Simulation summary

[LDA] FeRh3Al2 in P4/mmm, -0.8% biaxial strain in the (001) plane: ΔE vs. the undeformed cell = 1.345 meV per atom, mean in-plane stress (negative in compression) = -2.245 GPa
[LDA] tetragonal Au3Mn2 in No. 139, +1% (001) biaxial strain: density of electronic states g(E) within roughly 0.2 eV on either side of the Fermi level = 0.496 states/eV per atom, spin polarization near EF = -33.41 %, highest spin moment of any atom = 3.580 Bohr magnetons, ΔE vs. the undeformed cell = 1.381 meV per atom, mean in-plane stress (negative in compression) = 1.611 GPa
[MACE-MPA-0 (machine-learned potential)] tetragonal CoGe2RuY in No. 119: bulk modulus = 122 GPa
[optB88-vdW] cubic CuIr in No. 221: total magnetic moment per atom = 0.32 μ_B/atom
[r2SCAN] monoclinic O2Sn in No. 12: bulk modulus = 140 GPa [lab value: O2Sn (rutile, P42/mnm): bulk modulus 203 GPa]
[HSE06] tetragonal Co2NNiPt in No. 123, P = 10 GPa: density of electronic states g(E) within roughly 0.2 eV on either side of the Fermi level = 0.251 states/eV per atom, spin polarization near EF = -45.22 %, highest spin moment of any atom = 1.972 Bohr magnetons
[r2SCAN] MnP-type PdSi in Pnma, at 1.5 GPa: longest Pd bond length in the first coordination shell = 2.901 Å, relative change in volume ΔV/V0 = -0.896 %
[SevenNet-0 (machine-learned potential)] rhombohedral Al4P4SZn in No. 160 (remark: without LO-TO splitting): highest phonon wavenumber at q = 0 (without LO–TO splitting) = 422 1/cm
[r2SCAN] tetragonal AuCuLi8 in No. 88, (001) plane strained biaxially by +1%, remaining dimensions unchanged: density of electronic states g(E) within roughly 0.4 eV on either side of the Fermi level = 0.346 states/eV per atom
[PBEsol] FeRh4ZnPb2 in P4/mmm: C11 = 212.6 GPa, C12 = 152.8 GPa, C13 = 162.2 GPa, C33 = 222.6 GPa, C44 = 64.20 GPa, Poisson's ratio (Voigt–Reuss–Hill average) = 0.376
[vdW-DF-C09] rhombohedral C5CrHfTi3 in No. 160: ΔEf = -0.78 eV atom⁻¹
[PBEsol] cubic ordered Ta0.625Nb0.375 in No. 229 (remark: without LO-TO splitting): highest phonon wavenumber at q = 0 (without LO–TO splitting) = 196 1/cm
[LDA] cubic PuSn3 in No. 221 (remark: not the ground state): Debye temperature from elastic constants = 225.8 K
[r²SCAN+D3(BJ)-ATM] PtCu3Al in Imm2: calculated Eg = 0.00 eV
[MACE-MPA-0 (machine-learned potential)] orthorhombic Ni3RuSi3Ti in No. 38: lowest ω_opt(Γ) (< 0 if imaginary) = -38.35 1/cm
[PBEsol] tetragonal Ca2Cr2O5 in No. 123 (remark: not the ground state; without LO-TO splitting): highest phonon wavenumber at q = 0 (without LO–TO splitting) = 629 1/cm
[MACE-MPA-0 (machine-learned potential)] tetragonal FeGeY in No. 129 (remark: doubtful: it relaxed to a cell whose proportions differ from the given one's by over 8%): Voigt–Reuss–Hill shear modulus = 33.15 GPa, aggregate Young's modulus Y (VRH) = 86.41 GPa, C11 = 128.8 GPa, C12 = 63.32 GPa, C13 = 57.14 GPa, C33 = 76.14 GPa
[HSE12] monoclinic B2C2La3N2 in No. 12: density of electronic states g(E) within roughly 0.2 eV on either side of the Fermi level = 0.159 states/eV per atom
[HISS] rhombohedral CCdCr2 in No. 160 (remark: doubtful: the cell isn't fully relaxed): calculated Eg = 0.00 eV
[HISS] Ba2IrAl in R3m: calculated Eg = 0.00 eV
[MACE-MPA-0 (machine-learned potential)] hexagonal AlInO7Zn4 in No. 194, uniaxial strain ∥ [1-100]: -1.6%: mean atomic volume = 12.0 A^3/atom
[r2SCAN] NbWMo in C2/m: shortest bond length from Mo to its first coordination sphere = 2.745 Å, longest Mo bond length in the first coordination shell = 2.786 Å
[PBEsol] tetragonal O3SrTi in No. 87, -1% (001) biaxial strain: me* = 1.82 m_e [lab value: O3SrTi (Pm-3m): electron mass 1.5 mₑ (a cyclotron mass, at a low temperature, by quantum oscillations, on electron-doped single crystals)]
[r²SCAN+D3(BJ)] monoclinic C3H6N8O in No. 14: shortest bond length from N to its first coordination sphere = 1.022 Å, longest N bond length in the first coordination shell = 1.387 Å
[SevenNet-0 (machine-learned potential)] tetragonal BIn2NSc6 in No. 123: C44 = 13.37 GPa, Poisson's ratio (Voigt–Reuss–Hill average) = 0.357, longitudinal acoustic velocity (polycrystalline average) = 5.061 km s⁻¹, polycrystalline shear wave velocity = 2.387 km s⁻¹, Debye temperature from elastic constants = 298.8 K
[SevenNet-l3i5 (machine-learned potential)] rhombohedral ordered Fe3Sn0.5Si0.5 in No. 166: mean atomic volume = 12.5 A^3/atom
[LDA] orthorhombic MnSb in No. 63: total magnetic moment per atom = 1.29 μ_B/atom [lab value: MnSb (phase not stated): saturation moment per atom 1.75 μB (0 K, absolute saturation)]
[r²SCAN+SOC] tetragonal Al2CoHf2Ir2Ni in No. 115: density of electronic states g(E) within roughly 0.2 eV on either side of the Fermi level = 0.410 states/eV per atom, highest spin moment of any atom = 1.423 Bohr magnetons, magnitude of the largest atomic orbital magnetic moment = 0.032 Bohr magnetons
[r2SCAN] tetragonal NiPrSi in No. 129 (remark: 4f moments left out): density of electronic states g(E) within roughly 0.2 eV on either side of the Fermi level = 0.876 states/eV per atom, highest spin moment of any atom = 0.000 Bohr magnetons
[PET-OMAD-S (machine-learned potential)] orthorhombic Ir5Ni in No. 65, +2% (001) biaxial strain: mean atomic volume = 13.9 A^3/atom
[PET-MAD-S 1.6+D3(BJ) (machine-learned potential)] IrTeF in P3m1: ΔEf = -0.66 eV atom⁻¹
[LDA] tetragonal CoF3K in No. 123: density of electronic states g(E) within roughly 0.4 eV on either side of the Fermi level = 0.707 states/eV per atom, highest spin moment of any atom = 2.496 Bohr magnetons [lab value: ordered moment 3.33 μB (powder, for Co, neutron diffraction)]